Computed values

With PBE+U, we obtain for Sr2NbZrO6 (space group P4/mmm) a theoretical E_gap of 0.0 eV.

With HSE03, we obtain for MgAl2SiO6 (space group P-6m2) (at 3 GPa) a theoretical E_gap of 2.8 eV.

Calculations on GaN with GW (G₀W₀@PBE) yield a theoretical E_gap of 2.8 eV. As measured, GaN (P63mc) has a band gap of 3.39 eV (2H, direct).

Calculations on an ultrathin sheet of ScAsSe2Te (on the lattice of ScSbSe2Te) with PBEsol yield a theoretical E_gap of 1.0 eV.

With HSE06@PBE, we obtain for Li8HfO6 (space group R-3) (-1% biaxial strain in the (0001) plane) a theoretical E_gap of 7.3 eV.

Calculations on Ga2AlAs3 (space group P-4m2) (+4.5% biaxial strain in the (110) plane, other dimensions held) with PBEsol (remark: doubtful: the gap is so narrow that the bands may be crossed or inverted) yield a theoretical E_gap of 0.1 eV.

With HSE06@PBE, we obtain for In2GaN3 (space group Cc) a theoretical E_gap of 1.0 eV.

With HSE03, we obtain for CuPt-ordered In2PAs a theoretical E_gap of 0.7 eV.

With LDA, we obtain for TaNb3N4 (space group Pm) (-1% uniaxial strain along [010]) a theoretical E_gap of 0.0 eV.

Calculations on NbMo2WSe8 (space group Pmm2) (+1.5% biaxial strain in the (010) plane) with LDA yield a theoretical E_gap of 0.0 eV.

With RPBE, we obtain for GaAlAs2 (space group P3m1) a theoretical E_gap of 0.7 eV.

With HSE06@PBE, we obtain for CaO (at 9 GPa) a theoretical E_gap of 5.6 eV. Experimentally, CaO (NaCl type, Fm-3m) at ambient pressure has a band gap of 7.0 eV (approximate value).

Calculations on Zn3S2Se (space group P3m1) (+4.5% biaxial strain in the (0001) plane, other dimensions held) with HSE06@PBE yield a theoretical E_gap of 2.2 eV.

With PBE, we obtain for CsPbCl2Br perovskite (space group P4/mmm) (+2.4% biaxial strain in the (100) plane) a theoretical E_gap of 2.0 eV. Experiment gives unstrained CsPbCl2Br (alloy, Pnma) a band gap of 2.88 eV.

With SCAN, we obtain for ZnIn2Se4 (space group C2) a theoretical E_gap of 1.4 eV. As measured, ZnIn2Se4 (phase not stated) has a band gap of 1.82 eV (single crystal, photoelectric measurements).

With HSE03, we obtain for Ga3Sb2P5 (space group Cm) (on the lattice of Ga3Al2P5) (remark: doubtful: a control may not isolate what it is meant to, or may not be quite as described) a theoretical E_gap of 0.0 eV.

With LDA, we obtain for GaP (space group P63/mmc) a theoretical E_gap of 0.0 eV. In experiments on GaP (zincblende, F-43m), the band gap is 2.27 eV (300 K).

Calculations on SnGe3S2Se2 (space group Pm) (+0.8% biaxial strain in the (001) plane) with rVV10 yield a theoretical E_gap of 1.0 eV.

Calculations on Sb2SSeTe (space group R3m) with LDA (VWN) yield a theoretical E_gap of 0.4 eV.

Calculations on Bi2Sb4SeTe8 (space group Cm) with PBE0@PBE yield a theoretical E_gap of 1.0 eV.

With r2SCAN, we obtain for natrite (Na2CO3) (+3% biaxial strain in the (001) plane, other dimensions held) a theoretical E_gap of 4.6 eV.

With PBEsol, we obtain for Al2PAs (space group R3m) (on the lattice of Ga2PAs) a theoretical E_gap of 1.2 eV.

With PBE, we obtain for LiScMn2O4 (space group P4/mmm) (on the lattice of LiScFe2O4) a theoretical E_gap of 0.0 eV.

With rVV10, we obtain for VFeP2S6 (space group C2) (+1% biaxial strain in the (001) plane) a theoretical E_gap of 0.4 eV.